First-principles data

Formula & Space group & System & Functional & Remark & Result & observed \\
\hline
Ru3AgCo3 & No. 160 & - & PET-OMat-S (machine-learned potential) & - & lowest zone-center optical phonon frequency (negative if imaginary) 50.23 cm⁻¹ & - \\
Ba4BiI5 & No. 71 & - & PET-OMat-S+D3(BJ) (machine-learned potential) & without LO-TO splitting & highest optical phonon frequency at Γ 115 cm⁻¹ & - \\
Zr3V2Se10 & No. 12 & - & rev-vdW-DF2 & - & magnetic moment per atom 0.1 μB/atom & - \\
V2Al & No. 139 & - & r2SCAN & - & mass density 5.089 g cm⁻³; average nearest-neighbour interatomic distance 2.563 Å; lattice parameter a 3.109 Å; cell parameter along the c axis 8.700 Å; mean V-site bond distance (CN = 10) 2.667 Å & - \\
VMo3 & No. 225 & - & HISS & - & computed electronic band gap 0.0 eV & - \\
MoIr3 & I4/mmm & - & LDA & - & near-Fermi-level density of states (DOS, window half-width ≈ 0.2 eV) 0.881 states/eV per atom; ⟨vF⟩ 4.602 10⁵ m/s & - \\
La4Ni6Rh2SiGe7 & I-42m & - & PBEsol & - & near-Fermi-level density of states (DOS, window half-width ≈ 0.4 eV) 0.609 states/eV per atom; GH 52.40 GPa; VRH-averaged elastic modulus E 138.7 GPa; second-order elastic constant C11 166.1 GPa; second-order elastic constant C12 112.8 GPa; second-order elastic constant C13 109.5 GPa & - \\
Sc2BC2 & No. 139 & +1.5% biaxial strain in the (001) plane & WC & - & near-Fermi-level density of states (DOS, window half-width ≈ 0.2 eV) 0.381 states/eV per atom & - \\
gamma′-Ni3Al & No. 221 & -0.8% uniaxial strain along [111] & PBEsol & - & lattice parameter a 3.514 Å; mass density 7.773 g cm⁻³; average nearest-neighbour interatomic distance 2.477 Å; minimum first-shell coordination distance d_min of Ni 2.477 Å; distance from Ni to its farthest first-shell neighbor 2.493 Å; average transverse strain 0.174 % & unstrained Ni3Al (L12, Pm-3m): a = 3.567 Å (polycrystal, X-ray diffraction); unstrained Ni3Al (Pm-3m): density 7.5 g/cm³ \\
HfZrO4 & Cmmm & - & BEEF-vdW & - & GH 98.31 GPa; VRH-averaged elastic modulus E 253.3 GPa; Voigt-Reuss-Hill Poisson ratio ν_VRH 0.288; polycrystalline longitudinal elastic wave velocity vl 6.814 km s⁻¹; vt (polycrystal) 3.715 km s⁻¹ & - \\
RbPbGeO3F & P-6m2 & - & HSE06 & - & computed electronic band gap 4.1 eV & - \\
SOI2 & No. 11 & - & MACE-MPA-0+D3(BJ) (machine-learned potential) & doubtful: it relaxed to a cell whose proportions differ from the given one's by over 8% & atomic volume 32 Å^3/atom & - \\
ZrTi6Sn4 & No. 166 & - & r2SCAN & - & atomic volume 19 Å^3/atom & - \\
ScSb3Se4TeS & No. 6 & at 4.5 GPa & r2SCAN+D3(BJ) & - & computed electronic band gap 0.2 eV & - \\
CoPSe & No. 198 & - & PET-OMAD-S (machine-learned potential) & - & GH 108.3 GPa; VRH-averaged elastic modulus E 260.6 GPa; second-order elastic constant C11 325.2 GPa; second-order elastic constant C12 56.63 GPa; second-order elastic constant C44 93.75 GPa; Voigt-Reuss-Hill Poisson ratio ν_VRH 0.203 & - \\
KInS2 & No. 33 & - & r2SCAN & - & optical transition energy (median) 6.315 eV & - \\
Ca4AgTiN2 & No. 38 & - & PBEsol & - & near-Fermi-level density of states (DOS, window half-width ≈ 0.2 eV) 0.488 states/eV per atom; spin polarisation near the Fermi level 29.69 %; largest atomic spin magnetic moment 1.665 Bohr magnetons & - \\
NaSn2As2 & No. 166 & -1.5% uniaxial strain along [1-100] & r2SCAN & - & atomic volume 26 Å^3/atom & unstrained NaSn2As2 (R-3m): volume 25.55 Å³/atom (diffraction) \\
Co7Pt & Fm-3m & - & r2SCAN & - & atomic volume 12 Å^3/atom & - \\
RuCuPtAl & No. 216 & - & PBEsol & doubtful & magnetic moment per atom 0.2 μB/atom & - \\
EuNiCu2 & R3m & - & r2SCAN & - & ΔHf -0.1 eV atom⁻¹ & - \\
CdHgZn3Te5 & No. 160 & - & MACE-MPA-0 (machine-learned potential) & - & second-order elastic constant C44 14.03 GPa; Voigt-Reuss-Hill Poisson ratio ν_VRH 0.323; polycrystalline longitudinal elastic wave velocity vl 3.244 km s⁻¹; vt (polycrystal) 1.661 km s⁻¹; Debye characteristic temperature from elastic data 173.5 K & - \\
D03-ordered Fe3Al & - & - & r2SCAN & doubtful & atomic volume 12 Å^3/atom & - \\
Fe3Ni & No. 10 & +2% uniaxial strain along [100] & PBEsol & - & distance from Ni to its farthest first-shell neighbor 2.471 Å; average transverse strain -0.367 % & - \\